Simulation summary

crystal	symmetry	expt.	functional	result
TiNb₂N₃	P3̄m1	-	PET-OMAD-S (machine-learned potential)	elastic tensor component C44 188.8 GPa; Poisson's ratio (Hill) 0.297; polycrystalline longitudinal elastic wave velocity v_l 7.883 km/s; speed of sound (shear waves, polycrystal) 4.238 km/s; θ_D from elastic constants 651.6 K
TiWS3Se	P3m1	-	GFN1-xTB (tight binding)	elastic tensor component C44 5.60 GPa; Poisson's ratio (Hill) 0.324
InGa₂As₃	I4̄m2	-	PET-OMat-S (machine-learned potential)	elastic tensor component C44 39.97 GPa; Poisson's ratio (Hill) 0.262; hardness (Vickers, empirical estimate) 4.703 GPa; polycrystalline longitudinal elastic wave velocity v_l 4.330 km/s; speed of sound (shear waves, polycrystal) 2.458 km/s; θ_D from elastic constants 275.6 K
Sr₃VMnO₈	R3m	-	PET-OMat-S (machine-learned potential)	elastic tensor component C44 26.45 GPa; Poisson's ratio (Hill) 0.323; polycrystalline longitudinal elastic wave velocity v_l 5.195 km/s; speed of sound (shear waves, polycrystal) 2.657 km/s; θ_D from elastic constants 363.6 K
K₂AgAs	P6₃/mmc	-	PET-MAD-S 1.6 (machine-learned potential)	elastic tensor component C44 12.71 GPa
Ti3VC2N2	R-3m	-	GFN1-xTB (tight binding)	elastic tensor component C44 115.0 GPa
HfSSe	P3m1	-	SevenNet-0+D3(BJ) (machine-learned potential)	elastic tensor component C44 14.95 GPa
LaYAl₂O₆	P4/mmm	-	MACE-MPA-0 (machine-learned potential)	elastic tensor component C44 136.0 GPa
Co7Pd3	P3m1	-	MEAM (force field)	elastic tensor component C44 101.9 GPa
Mg2ZrTiO6	P4/mmm	-	SevenNet-0 (machine-learned potential)	elastic tensor component C44 37.04 GPa; Poisson's ratio (Hill) 0.348; polycrystalline longitudinal elastic wave velocity v_l 8.264 km/s; speed of sound (shear waves, polycrystal) 3.986 km/s; θ_D from elastic constants 571.8 K
CoFe	P6̄m2	-	EAM (force field)	elastic tensor component C44 45.40 GPa; Poisson's ratio (Hill) 0.378; polycrystalline longitudinal elastic wave velocity v_l 5.000 km/s; speed of sound (shear waves, polycrystal) 2.218 km/s; θ_D from elastic constants 332.4 K
Pd	-	C44 = 71.73 GPa (single crystal, 300 K), Poisson's ratio = 0.39 (fcc, 298 K, annealed), longitudinal speed of sound = 4.68 km/s, transverse speed of sound = 1900 m/s (fcc), Debye temperature = 274 K (low-temperature value)	DFT (LDA)	elastic tensor component C44 84.36 GPa; Poisson's ratio (Hill) 0.390; polycrystalline longitudinal elastic wave velocity v_l 4.925 km/s; speed of sound (shear waves, polycrystal) 2.089 km/s; θ_D from elastic constants 290.7 K